MACE-MPA-0 (machine-learned potential) run on TlLuTe₂ (P6₃/mmc, No. 194) finished: shear modulus (Hill average) = 16.06 GPa, Young's modulus (Hill average) = 40.54 GPa, elastic constant C11 = 49.04 GPa, elastic constant C12 = 16.47 GPa, elastic constant C13 = 19.11 GPa, elastic constant C33 = 48.52 GPa
PET-OMat-S (machine-learned potential) run on Sc₄RhCo₂Zn (R-3m, No. 166) finished: shear modulus (Hill average) = 46.38 GPa, Young's modulus (Hill average) = 121.2 GPa, elastic constant C11 = 164.5 GPa, elastic constant C12 = 77.39 GPa, elastic constant C13 = 71.75 GPa, elastic constant C33 = 169.5 GPa
PET-OMat-S (machine-learned potential) run on AlB2-type tantalum diboride, constrained to the MoB₂ lattice finished: shear modulus (Hill average) = 190.6 GPa, Young's modulus (Hill average) = 474.0 GPa, elastic constant C11 = 619.2 GPa, elastic constant C12 = 93.82 GPa, elastic constant C13 = 253.3 GPa, elastic constant C33 = 355.7 GPa [observed: unstrained TaB2 (P6/mmm): shear modulus = 228 GPa (powder), Young's modulus = 478 GPa (ceramic, 298 K, extrapolated to zero porosity)]
EAM (force field) run on Co₃Pt₅ (P4/mmm, No. 123) finished: shear modulus (Hill average) = 71.81 GPa, Young's modulus (Hill average) = 196.7 GPa, elastic constant C11 = 372.4 GPa, elastic constant C12 = 186.2 GPa, elastic constant C13 = 221.6 GPa, elastic constant C33 = 276.8 GPa
DFT-PBEsol run on Sr3SiH2 (Cmcm) finished: shear modulus (Hill average) = 19.72 GPa, Young's modulus (Hill average) = 48.72 GPa, Poisson's ratio (Hill average) = 0.235, longitudinal speed of sound in a polycrystal = 4.142 km/s, transverse speed of sound in a polycrystal = 2.437 km/s
SevenNet-0 (machine-learned potential) run on Sc₃CdIr₄Rh₄Al₄ (P-43m, No. 215) finished: shear modulus (Hill average) = 22.28 GPa, Young's modulus (Hill average) = 64.17 GPa, elastic constant C11 = 209.9 GPa, elastic constant C12 = 163.6 GPa, elastic constant C44 = 21.74 GPa, Poisson's ratio (Hill average) = 0.440
PET-OMAD-S (machine-learned potential) run on Pb₄Sn₂S₃Se₃ (Cm, No. 8) finished: shear modulus (Hill average) = 22.31 GPa, Young's modulus (Hill average) = 57.56 GPa, Poisson's ratio (Hill average) = 0.290, longitudinal speed of sound in a polycrystal = 3.208 km/s, transverse speed of sound in a polycrystal = 1.744 km/s, elastic Debye temperature = 194.5 K
DFT-PBEsol run on PbBi₂HfO₆ (R3, No. 146) (remark: doubtful: the cell is unstable against strain in DFT) finished: shear modulus (Hill average) = 16.08 GPa, Young's modulus (Hill average) = 45.46 GPa, elastic constant C11 = 158.5 GPa, elastic constant C12 = 136.7 GPa, elastic constant C13 = 64.76 GPa, elastic constant C33 = 73.81 GPa
PET-OMat-S (machine-learned potential) run on Sc5S6 (C2/m) finished: shear modulus (Hill average) = 52.65 GPa, Young's modulus (Hill average) = 129.7 GPa, Poisson's ratio (Hill average) = 0.232, longitudinal speed of sound in a polycrystal = 6.762 km/s, transverse speed of sound in a polycrystal = 3.997 km/s, elastic Debye temperature = 493.1 K
SevenNet-l3i5 (machine-learned potential) run on CoSnTe (P2₁/c, No. 14) finished: shear modulus (Hill average) = 30.25 GPa, Young's modulus (Hill average) = 80.88 GPa, Poisson's ratio (Hill average) = 0.337, longitudinal speed of sound in a polycrystal = 3.890 km/s, transverse speed of sound in a polycrystal = 1.929 km/s, elastic Debye temperature = 234.4 K
PET-OMat-S (machine-learned potential) run on Sr₂Ca₃Ni₂ (C2/m, No. 12) finished: shear modulus (Hill average) = 12.73 GPa, Young's modulus (Hill average) = 32.55 GPa, Poisson's ratio (Hill average) = 0.278, longitudinal speed of sound in a polycrystal = 3.636 km/s, transverse speed of sound in a polycrystal = 2.017 km/s, elastic Debye temperature = 212.3 K
PET-OMat-S (machine-learned potential) run on Pt₃AgCu₄ (P2/m, No. 10) finished: shear modulus (Hill average) = 58.79 GPa, Young's modulus (Hill average) = 157.9 GPa, Poisson's ratio (Hill average) = 0.343, longitudinal speed of sound in a polycrystal = 4.199 km/s, transverse speed of sound in a polycrystal = 2.051 km/s, elastic Debye temperature = 284.1 K
SevenNet-0 (machine-learned potential) run on InBiS₂ (C2/m, No. 12) finished: shear modulus (Hill average) = 9.83 GPa, Young's modulus (Hill average) = 27.41 GPa, Poisson's ratio (Hill average) = 0.394, longitudinal speed of sound in a polycrystal = 3.080 km/s, transverse speed of sound in a polycrystal = 1.290 km/s, elastic Debye temperature = 144.4 K
MACE-MPA-0 (machine-learned potential) run on InPd₄NiSn₂ (Amm2, No. 38) finished: shear modulus (Hill average) = 30.84 GPa, Young's modulus (Hill average) = 85.01 GPa, Poisson's ratio (Hill average) = 0.378, longitudinal speed of sound in a polycrystal = 3.917 km/s, transverse speed of sound in a polycrystal = 1.733 km/s, elastic Debye temperature = 226.9 K
DFT-PBEsol run on HfTiO₄ (hafnium titanate) (Cmmm, No. 65) finished: shear modulus (Hill average) = 109.4 GPa, Young's modulus (Hill average) = 283.1 GPa, Poisson's ratio (Hill average) = 0.294, longitudinal speed of sound in a polycrystal = 7.278 km/s, transverse speed of sound in a polycrystal = 3.929 km/s
Stillinger-Weber (force field) run on Cd3HgSSe3 (Pm) finished: shear modulus (Hill average) = 29.82 GPa, Young's modulus (Hill average) = 75.85 GPa, Poisson's ratio (Hill average) = 0.272, longitudinal speed of sound in a polycrystal = 3.920 km/s, transverse speed of sound in a polycrystal = 2.195 km/s, elastic Debye temperature = 242.3 K
SevenNet-l3i5 (machine-learned potential) run on Zr3Mo5 (Im-3m) finished: shear modulus (Hill average) = 27.53 GPa, Young's modulus (Hill average) = 78.59 GPa, elastic constant C11 = 224.9 GPa, elastic constant C12 = 158.2 GPa, elastic constant C44 = 24.22 GPa, Poisson's ratio (Hill average) = 0.427
PET-OMat-S (machine-learned potential) run on Hf₆Ga₂C (P4/mmm, No. 123) finished: shear modulus (Hill average) = 60.53 GPa, Young's modulus (Hill average) = 156.0 GPa, elastic constant C11 = 219.8 GPa, elastic constant C12 = 76.18 GPa, elastic constant C13 = 90.53 GPa, elastic constant C33 = 161.4 GPa
PET-MAD-S 1.6 (machine-learned potential) run on RbKP₆ (P4/mcc, No. 124) finished: shear modulus (Hill average) = 6.18 GPa, Young's modulus (Hill average) = 14.98 GPa, highest zone-centre vibration of the computed cell = 836.0 cm⁻¹, energy relative to the I422 order = -1.720 meV/atom, Poisson's ratio (Hill average) = 0.212, longitudinal speed of sound in a polycrystal = 2.926 km/s
PET-OMat-S (machine-learned potential) run on ReMo₃O₁₂ (Im-3m, No. 229) finished: shear modulus (Hill average) = 133.8 GPa, Young's modulus (Hill average) = 328.7 GPa, elastic constant C11 = 519.0 GPa, elastic constant C12 = 42.80 GPa, elastic constant C44 = 89.15 GPa, Poisson's ratio (Hill average) = 0.228
HSE12 run on VCu (Pm-3m, No. 221) (remark: doubtful: the cell is unstable against strain in DFT) finished: shear modulus (Hill average) = 45.50 GPa, Young's modulus (Hill average) = 125.4 GPa, elastic constant C11 = 191.8 GPa, elastic constant C12 = 161.2 GPa, elastic constant C44 = 90.62 GPa, Poisson's ratio (Hill average) = 0.378
PET-OMat-S (machine-learned potential) run on CoNi₂Cd (P4/mmm, No. 123) finished: shear modulus (Hill average) = 53.98 GPa, Young's modulus (Hill average) = 143.8 GPa, elastic constant C11 = 212.7 GPa, elastic constant C12 = 90.22 GPa, elastic constant C13 = 126.6 GPa, elastic constant C33 = 174.3 GPa
PET-MAD-S 1.6 (machine-learned potential) run on Zr2Au4Cd3 (C2/m) finished: shear modulus (Hill average) = 22.34 GPa, Young's modulus (Hill average) = 62.60 GPa, Poisson's ratio (Hill average) = 0.401, longitudinal speed of sound in a polycrystal = 3.304 km/s, transverse speed of sound in a polycrystal = 1.342 km/s, elastic Debye temperature = 168.2 K
PET-OMat-S (machine-learned potential) run on GaAlNSb (Pmc2₁, No. 26) finished: shear modulus (Hill average) = 31.75 GPa, Young's modulus (Hill average) = 83.60 GPa, Poisson's ratio (Hill average) = 0.317, longitudinal speed of sound in a polycrystal = 4.804 km/s, transverse speed of sound in a polycrystal = 2.488 km/s, elastic Debye temperature = 311.7 K